Computed values

| Formula | Space group | Case | Method | Remark | Highest Γ-point phonon frequency [cm^-1] | experiment |
|---|---|---|---|---|---|---|
| NiPdCu2In2 | P-6m2 | - | PET-OMat-S (machine-learned potential) | without LO-TO splitting | 210 | - |
| tetragonal AlAgCoTi | No. 99 | under biaxial strain of -1.2% in the (001) plane | DFT (PBEsol) | without LO-TO splitting | 316 | - |
| TiSiC2 | P3m1 | +1% uniaxial strain along [0001] | DFT (PBEsol) | without LO-TO splitting | 719 | - |
| CuAlO2 | P4mm | - | DFT (PBE) | without LO-TO splitting | 788 | CuAlO2 (delafossite 3R, R-3m): highest zone-centre phonon 773 cm⁻¹ (powder, 300 K, Raman spectroscopy) |
| orthorhombic Zr₂SiGe | No. 47 | - | PET-MAD-S 1.6 (machine-learned potential) | without LO-TO splitting | 308 | - |
| GaAlAsSb | R3m | +1.6% biaxial strain in the (0001) plane | MACE-MPA-0 (machine-learned potential) | without LO-TO splitting | 288 | - |
| rhombohedral Al₂PAs | No. 160 | - | GFN1-xTB (tight binding) | without LO-TO splitting | 393 | - |
| cubic NiMoSi | No. 216 | - | PET-OMat-S (machine-learned potential) | without LO-TO splitting | 277 | - |
| rock-salt ScN | - | - | MACE-MPA-0 (machine-learned potential) | without LO-TO splitting | 288 | ScN (Fm-3m): highest zone-centre phonon 340.7 cm⁻¹ (film, spectroscopic ellipsometry) |
| rhombohedral LaRbS₂ | No. 166 | +2% biaxial (0001) strain at constant perpendicular cell length | DFT (PBE) | without LO-TO splitting | 224 | - |
| rhombohedral Al₃Ga₄N₇ | No. 160 | - | PET-OMat-S (machine-learned potential) | without LO-TO splitting | 778 | - |
| MoSe₂ | - | sheet, biaxial strain ε_∥ = -1.5% | DFT (PBEsol) | without LO-TO splitting | 359 | - |
| Cd4CI4 | I4/mmm | - | SevenNet-l3i5 (machine-learned potential) | without LO-TO splitting | 399 | - |
| La2LuScO6 | P-6m2 | - | DFT (PBEsol) | without LO-TO splitting | 645 | - |
| orthorhombic Nb₂AsP | No. 44 | under uniaxial strain of -0.5% in the [100] direction | DFT (PBE) | without LO-TO splitting | 368 | - |
| CdI2-type HfSe₂ | - | - | vdW-DF2 | without LO-TO splitting | 196 | - |